Pb3Ge5 [Pmm2]
functional: GGA-PBEsol
theoretical band gap: 0.00 eV

ilmenite LiNbO3, +2% biaxial strain in the (11-20) plane, other dimensions held
functional: HSE
theoretical band gap: 5.55 eV
observed: unstrained LiNbO3 (R3c): optical gap = 3.85 eV (optical absorption)

β-cristobalite SiO2 [I-42d], +1.5% shear strain between [110] and [001]
functional: WC
theoretical band gap: 5.95 eV
observed: unstrained SiO2 (amorphous): band gap = 8.9 eV (approximate)

BaCaCuAl [R3m]
functional: SOGGA11
theoretical band gap: 0.00 eV

BaSr3Ni4Si4 [I4mm], +2.25% biaxial strain in the (100) plane, other dimensions held
functional: HSE
theoretical band gap: 0.00 eV

Ta2VCo2Ru [C2/m]
functional: HSEsol
theoretical band gap: 0.00 eV

CaCu4In [F-43m], -1.5% uniaxial strain along [001]
functional: r²SCAN
theoretical band gap: 0.00 eV

Heusler NbNi2Ga [Fm-3m]
functional: HSE12s
theoretical band gap: 0.00 eV
observed: band gap = 0 eV (a metal, no gap)